Computed values

TiF2Br2 (Cmmm), +2% biaxial strain in the (010) plane | PBE+D3(BJ) | lattice parameter along the a axis: 3.988 angstrom | lattice constant b: 15.94 angstrom | c lattice constant: 3.983 angstrom | D$_{calc}$: 3.222 g/cm3 | mean NN distance: 2.155 angstrom | shortest Br nearest-neighbour distance: 2.398 angstrom
Ag3Cu2NiSn2 (R3m), at 8 GPa | DFT (PBEsol) | lattice parameter along the a axis: 4.389 angstrom | c lattice constant: 21.61 angstrom | D$_{calc}$: 10.32 g/cm3 | mean NN distance: 2.627 angstrom | shortest Ag nearest-neighbour distance: 2.617 angstrom | d$_{max}$ from Ag to its first coordination shell: 3.203 angstrom
willemite-II Si$_{3}$N$_{4}$ (I$\bar{4}$3d), +0.5% (111) biaxial strain | DFT (PBE) | lattice parameter along the a axis: 6.505 angstrom | D$_{calc}$: 3.385 g/cm3 | mean NN distance: 1.759 angstrom | shortest N nearest-neighbour distance: 1.758 angstrom | d$_{max}$ from N to its first coordination shell: 1.763 angstrom | out-of-plane strain normal to (111): -0.208 % [measured: unstrained Si3N4 (hexagonal): density = 3180 kg/m³, or 3.18 g/cm³]
rhombohedral Cs$_{2}$ZnSeSO$_{6}$ (R$\bar{3}$m), -0.5% (0001) biaxial strain | DFT (PBEsol) | lattice parameter along the a axis: 5.494 angstrom | c lattice constant: 42.23 angstrom | D$_{calc}$: 4.857 g/cm3 | mean NN distance: 1.945 angstrom | shortest Cs nearest-neighbour distance: 3.065 angstrom | d$_{max}$ from Cs to its first coordination shell: 3.738 angstrom
orthorhombic PtNi$_{5}$Si$_{3}$ (Amm2), -1.2% (001) biaxial strain | DFT (PBEsol) (remark: doubtful) | lattice parameter along the a axis: 3.030 angstrom | lattice constant b: 10.61 angstrom | c lattice constant: 6.422 angstrom | d$_{max}$ from Pt to its first coordination shell: 2.403 angstrom
tetragonal RuO$_{2}$ (P4$_{2}$/mnm), +0.5% [001] uniaxial strain | DFT (PBEsol) | lattice parameter along the a axis: 4.458 angstrom | c lattice constant: 3.107 angstrom | D$_{calc}$: 7.157 g/cm3 | mean NN distance: 1.932 angstrom | shortest O nearest-neighbour distance: 1.932 angstrom | d$_{max}$ from O to its first coordination shell: 1.975 angstrom [measured: unstrained RuO2 (C4 (rutile) type, P42/mnm): a = 4.52, c = 3.12 Å; unstrained RuO2 (tetragonal, P42/mnm): density = 6.97 g/cm³ (298 K)]
Au3Se2 (P-421m) | DFT (PBEsol) | lattice parameter along the a axis: 6.726 angstrom | c lattice constant: 4.819 angstrom | D$_{calc}$: 11.41 g/cm3 | mean NN distance: 2.581 angstrom
tetragonal BaMn$_{2}$Bi$_{2}$ (I4/mmm) | DFT (PBEsol) | lattice parameter along the a axis: 4.389 angstrom | c lattice constant: 14.15 angstrom | D$_{calc}$: 8.104 g/cm3 | mean NN distance: 2.926 angstrom | shortest Mn nearest-neighbour distance: 2.751 angstrom | d$_{max}$ from Mn to its first coordination shell: 3.103 angstrom [measured: a = 4.49, c = 14.687 Å (ThCr2Si2-type tetragonal, 300 K, powder XRD)]
trigonal ZnSiN$_{2}$ (P3m1) | DFT (PBE) | lattice parameter along the a axis: 3.073 angstrom | c lattice constant: 5.271 angstrom | D$_{calc}$: 4.681 g/cm3 | mean NN distance: 1.792 angstrom | shortest Zn nearest-neighbour distance: 1.958 angstrom | d$_{max}$ from Zn to its first coordination shell: 2.125 angstrom
orthorhombic HgBe$_{3}$S$_{2}$Se$_{2}$ (Pmm2), -1% (010) biaxial strain | DFT (r2SCAN) | lattice parameter along the a axis: 3.615 angstrom | lattice constant b: 3.710 angstrom | c lattice constant: 10.80 angstrom | D$_{calc}$: 5.154 g/cm3 | mean NN distance: 2.210 angstrom | shortest Be nearest-neighbour distance: 2.119 angstrom
orthorhombic ZrTaTi$_{2}$Si$_{4}$ (Pmm2) | DFT (PBEsol) | lattice parameter along the a axis: 3.647 angstrom | lattice constant b: 7.472 angstrom | c lattice constant: 4.544 angstrom | D$_{calc}$: 6.440 g/cm3 | mean NN distance: 2.588 angstrom | shortest Ta nearest-neighbour distance: 2.656 angstrom
calcite-type FeBO$_{3}$, magnetic ordering: ferromagnetic | DFT (r2SCAN) | lattice parameter along the a axis: 4.645 angstrom | c lattice constant: 14.48 angstrom | D$_{calc}$: 4.221 g/cm3 | mean NN distance: 1.510 angstrom [measured: FeBO3 (calcite type, R-3c): a = 4.628, c = 14.488 Å (298 K, X-ray powder diffraction); FeBO3 (trigonal, R-3c): density = 4.28 g/cm³ (298 K, X-ray density)]
orthorhombic Ni$_{4}$ZnO$_{5}$ (Immm) | DFT (PBE) | lattice parameter along the a axis: 3.009 angstrom | lattice constant b: 4.239 angstrom | c lattice constant: 15.02 angstrom | D$_{calc}$: 6.592 g/cm3 | mean NN distance: 2.098 angstrom | shortest Ni nearest-neighbour distance: 2.091 angstrom
TaNb2MoCo8 (R3m), -2% biaxial strain in the (0001) plane | DFT (PBEsol) | lattice parameter along the a axis: 4.583 angstrom | c lattice constant: 23.26 angstrom | D$_{calc}$: 11.00 g/cm3 | mean NN distance: 2.419 angstrom | shortest Nb nearest-neighbour distance: 2.636 angstrom | d$_{max}$ from Nb to its first coordination shell: 2.940 angstrom
rhombohedral Cs$_{4}$SnTeS$_{3}$ (R3m) | DFT (PBEsol) | lattice parameter along the a axis: 9.884 angstrom | c lattice constant: 12.76 angstrom | D$_{calc}$: 4.033 g/cm3 | mean NN distance: 2.965 angstrom
trigonal AuCuSnBi (P3m1) | DFT (PBE) | lattice parameter along the a axis: 4.444 angstrom | c lattice constant: 5.371 angstrom | D$_{calc}$: 10.63 g/cm3 | mean NN distance: 2.737 angstrom